First-principles data

r2SCAN meta-GGA gives Al₂Ni₄Ti₃ (space group No. 164) a reflectance trough wavelength of 660 nm and a minimum reflectance of the dip of 46 %.
r2SCAN meta-GGA predicts that Gd₂IrLiO₆ (space group No. 14) has a 5d orbital population per Gd atom (occupied states) of 1.2, a mean energy of the filled gadolinium 5d states measured from the Fermi level of -4.20 eV, a 4f orbital population per Gd atom (occupied states) of 7.1, a mean energy of the filled gadolinium 4f states measured from the Fermi level of -3.75 eV, a 5d orbital population per Ir atom (occupied states) of 6.4 and a mean energy of the filled iridium 5d states measured from the Fermi level of -4.71 eV.
r2SCAN meta-GGA predicts that Y2PdSn2 (space group C2/m) has a partial DOS of Y 4d states at EF per eV and Y atom of 0.90, a partial DOS of Pd 4d states at EF per eV and Pd atom of 0.21, a partial DOS of Sn 5s states at EF per eV and Sn atom of 0.016 and a partial DOS of Sn 5p states at EF per eV and Sn atom of 0.25.
r2SCAN meta-GGA gives MgO₆RaSrW (space group No. 216) an abs(CQ) for O of 0.912 MHz and a highest O NQR frequency of 0.246 MHz.
r2SCAN meta-GGA predicts that EuLa₂Si₂ (space group No. 127) has a color coordinate L* of 74, a CIELAB a* of 2, a colour coordinate b* of 2 and a C* (CIELAB color) of 3.
r2SCAN meta-GGA gives CeCuSb2 (space group P4/nmm) an enthalpy of formation of -0.8 eV per atom.
r2SCAN+rVV10 gives HgI₂Pu (space group No. 160) an absolute value of the spin moment μS at the Pu site (SOC included) of 5.18 μ_B and a total spin magnetic moment with spin-orbit coupling of 5.86 μB per formula unit.
r2SCAN+U predicts that La₂CoMnO₆ (lanthanum cobalt manganite) (space group No. 14) has a hole eff. mass (2° from a) of 0.91 m_e, a hole effective mass along b of 0.93 m_e and a valence-band hole effective mass at an angle of 2° to the reciprocal axis c* of 1.5 m_e.
r2SCAN+rVV10 predicts that LaYC (space group Pmmn) has a Bader volume averaged over La sites of 36.7 Å³, a Bader volume averaged over Y sites of 19.6 Å³ and a Bader volume averaged over C sites of 20.1 Å³.
r2SCAN meta-GGA gives Dy3Co2Ge4 (space group C2/m) a M_tot (excl. 4f) of 0.00 μB per formula unit.
r2SCAN shifted to the HSE06 gap + spin-orbit coupling gives ordered W₀.₅Mo₀.₅Te₂ (space group No. 187) a computed offset of the absorption onset above the band gap of 0.26 eV, a lowest photon energy with direct absorption coefficient α_dir ≥ 10 μm⁻¹ of 1.66 eV, an absorption coefficient at 589 nm from direct transitions of 29 per μm and an ideal solar conversion efficiency of a 0.5 micron thick PV cell without phonon-assisted absorption of 24.2 %.
Measurements on C10H22N4O10 (C2) find a volume of 8.73 Å³/atom (130 K, diffraction). r2SCAN+rVV10 gives C₁₀H₂₂N₄O₁₀ (space group No. 5) a volume per atom of 8 A^3/atom.
r2SCAN+U+rVV10 predicts that Rb4VBr6 (space group R-3c) has a distance between the nearest vanadium and bromine atoms of 2.70 Å and a distance between the nearest rubidium and bromine atoms of 3.32 Å.
r2SCAN meta-GGA predicts that Li₃ScSe₆Tm₂ (space group No. 12) has an enthalpy of formation of -1.9 eV per atom.
r2SCAN meta-GGA gives Y4Ge2N (space group I4/mmm) a distance between the nearest yttrium and nitrogen atoms of 2.29 Å and a distance between the nearest yttrium and germanium atoms of 2.93 Å.
In experiments on SiP (Cmc21), the volume is 20.64 Å³/atom (293 K, diffraction). r2SCAN+rVV10 predicts that SiP (silicon phosphide) (space group No. 12) has a volume per atom of 21 A^3/atom.